Computed values

According to hybrid DFT (HSE06), Cu₄SiGeSe₆ (Cm, monoclinic) has a mean atomic volume of 21.4 A^3/atom.
At the PET-MAD-S 1.6 (machine-learned potential) level, CuAu₃In₈ (P422, tetragonal) shows a mean atomic volume of 21.6 A^3/atom.
At the SG4 level, Mg₂Al₃GaO₈ (R-3m, rhombohedral) shows a mean atomic volume of 9.7 A^3/atom.
According to MACE-MPA-0 (machine-learned potential), Li2MgZrSe4 (P2/m) has a mean atomic volume of 21.0 A^3/atom.
At the DFT (PBEsol) level, Ba₂LaAg₆ (P6/mmm, hexagonal) shows a mean atomic volume of 26.4 A^3/atom.
According to MACE-MPA-0 (machine-learned potential), Pd5Cd (P4/mmm) has a mean atomic volume of 16.1 A^3/atom.
According to DFT (PBEsol), Cd₄TeSe₂S (Cm, monoclinic) has a mean atomic volume of 28.7 A^3/atom.
According to hybrid DFT (HSE06), Ca4GeTe4Se (I4) has a mean atomic volume of 30.8 A^3/atom.
According to DFT (PBEsol), Li₁₂Ta₃BiO₁₆ (R3m, rhombohedral) has a mean atomic volume of 9.5 A^3/atom.
Experimentally, Ag3In (Pm-3m) has a volume of 17.79 Å³/atom (diffraction). At the PET-MAD-S 1.6 (machine-learned potential) level, Ag3In (I4/mmm) shows a mean atomic volume of 18.4 A^3/atom.
According to DFT (PBEsol), Hf₃Cu₄Si₄ (Immm, orthorhombic) has a mean atomic volume of 14.3 A^3/atom.
At the DFT (r2SCAN) level, Y6Cu4AgAu (I4/mmm) shows a mean atomic volume of 21.6 A^3/atom.
According to DFT (PBEsol), Ca2Ni6Cu3Ag (Imm2) has a mean atomic volume of 14.1 A^3/atom.
According to hybrid DFT (HSE06), Ti₂Co₃NiSi₂Ge₂ (C2, monoclinic) has a mean atomic volume of 13.0 A^3/atom.
According to r2SCAN+SOC, Hf₂Te₃Se₅ (Pm, monoclinic) has a mean atomic volume of 27.8 A^3/atom.
At the hybrid DFT (HSE06) level, GaTaO₄ (C2/m, monoclinic) shows a mean atomic volume of 12.5 A^3/atom.